- rhombohedral TbFe₃Ge₉ in R32: DFT-PBE lattice constant a 7.421 Å, lattice constant c 27.31 Å
- Al4Se3Te3 in P2/m, -0.75% biaxial strain in the (001) plane: PBE+D3(BJ) lattice constant a 6.561 Å, lattice constant b 3.792 Å, lattice constant c 9.689 Å, density 5.110 g/cm³, mean distance to the nearest neighbour 2.580 Å, shortest distance from Te to its first shell of neighbours 2.641 Å
- rhombohedral NbMoAl₁₀ in R3̄: DFT-PBEsol lattice constant a 4.963 Å, lattice constant c 26.32 Å, density 4.070 g/cm³, mean distance to the nearest neighbour 2.711 Å, shortest distance from Al to its first shell of neighbours 2.702 Å, longest distance from Al to its first shell of neighbours 2.948 Å
- NbW3C2N2 in Pmm2, -1% biaxial strain in the (001) plane: DFT (r2SCAN) lattice constant a 2.898 Å, lattice constant b 5.630 Å, lattice constant c 5.082 Å, density 13.95 g/cm³, mean distance to the nearest neighbour 2.172 Å, shortest distance from C to its first shell of neighbours 2.146 Å
- cubic antiperovskite MgCNi₃: DFT-PBE lattice constant a 3.820 Å, density 6.329 g/cm³, mean distance to the nearest neighbour 2.068 Å, shortest distance from Ni to its first shell of neighbours 1.910 Å, longest distance from Ni to its first shell of neighbours 1.910 Å [observed: a = 3.812 Å (powder)]
- rhombohedral Pt₃NiAl₄ in R3: DFT-PBE lattice constant a 6.869 Å, lattice constant c 8.403 Å, density 10.91 g/cm³, mean distance to the nearest neighbour 2.533 Å, shortest distance from Pt to its first shell of neighbours 2.534 Å, longest distance from Pt to its first shell of neighbours 3.045 Å
- TiWRu3Ni3 in Pmm2: DFT-PBE lattice constant a 3.695 Å, lattice constant b 3.758 Å, lattice constant c 7.577 Å, density 11.22 g/cm³, mean distance to the nearest neighbour 2.618 Å, shortest distance from Ti to its first shell of neighbours 2.635 Å
- NbTi3Si3Ge in Pm: DFT-PBEsol lattice constant a 4.407 Å, lattice constant b 3.580 Å, lattice constant c 7.533 Å, density 5.498 g/cm³, mean distance to the nearest neighbour 2.577 Å, β of the conventional cell 91.79 °